Simulation summary

Compound; Space group; Case; experiment; Functional; Result
Cs2MnPdF6; Fm-3m; -; -; r²SCAN+rVV10; atomic volume 16 Å3/atom
BaB2O4; R3c; -; band gap 6.2 eV (β); HSE06; theoretical electronic band gap 6.5 eV
CeRu2Ag; P4/mmm; -; -; PBE; atomic volume 18 Å3/atom
Na2Li3B5O10; P21/c; gap: HSE06, wavelength: 589, thickness: 500; -; r²SCAN with independent particles and HSE06's gap, where absorption reaches 1 per μm; E(α = 1 μm⁻¹) 7.35 eV
MnMo2O6; Pnnm; -; -; r²SCAN+U; formation energy -2.0 eV per atom
BaPa2O6; P-3m1; -; -; HSE06; theoretical electronic band gap 4.9 eV
CsH; I4_1/amd; -; CsH (Fm-3m): volume 32.40 Å³/atom (diffraction); r2SCAN; atomic volume 32 Å3/atom
CsBaBi; F-43m; -; -; r²SCAN+rVV10; theoretical electronic band gap 0.8 eV
Cs2PdF4; C2/m; -; -; r2SCAN; atomic volume 23 Å3/atom
K3Ag3As2; R-3m; -; -; r²SCAN+rVV10; "ρ 4.56 g/cm3; energy relative to competing phases -31 meV per atom; E_coh per atom 2.72 eV per atom"
Cr3O8; P2_1/c; -; -; r2SCAN; formation energy -1.8 eV per atom
Ca2NiCoN2; Pmmm; -; -; r2SCAN; formation energy -0.7 eV per atom